DFT results

Calculations on the Nb-Ni-Al compound NbNiAl (#216) with TPSS yield a volume per atom of 15.8 Å^3/atom. With revTPSS, we obtain for In2CuPSe2 (#119) (external pressure of 4 GPa) a volume per atom of 23.6 Å^3/atom. Calculations on SnHgCu2STe3 (#8) (external pressure of 1.5 GPa) with DFT-r2SCAN yield a volume per atom of 27.1 Å^3/atom. With r²SCAN+rVV10, we obtain for the Pt-Ni-Co compound PtNi2Co3 (#123) a volume per atom of 11.5 Å^3/atom. Calculations on the Ca-Ga compound CaGa2 (#194) with BEEF-vdW yield a volume per atom of 22.0 Å^3/atom. Calculations on PtN2O2 (#166) (+4.5% isotropic strain within the (0001) plane) with r²SCAN+D3(BJ) yield a volume per atom of 14.1 Å^3/atom. With BEEF-vdW, we obtain for the Nb-Mo-Rh compound Nb3Mo2Rh (#123) a volume per atom of 16.7 Å^3/atom. Calculations on BN (F-43m) (-1% uniaxial strain along [001]) with r²SCAN+D3(BJ) yield a volume per atom of 5.8 Å^3/atom. When unstrained BN (F-43m) is measured, the volume is 5.91 Å³/atom (diffraction). Calculations on CoCu2Ba2O2S2 (#139) (external pressure of 12 GPa) with DFT-PBEsol yield a volume per atom of 14.7 Å^3/atom. Calculations on BiNO2F6 (#65) (external pressure of 6 GPa) with HSE06+D3 yield a volume per atom of 12.1 Å^3/atom. With r²SCAN50+SOC, we obtain for RbYS2 (rubidium yttrium sulfide) (#194) a volume per atom of 27.0 Å^3/atom. Measurements on RbYS2 (R-3m) find a volume of 26.95 Å³/atom (302 K, diffraction). With DFT (LDA), we obtain for the Pt-Al compound PtAl (#129) a volume per atom of 14.3 Å^3/atom.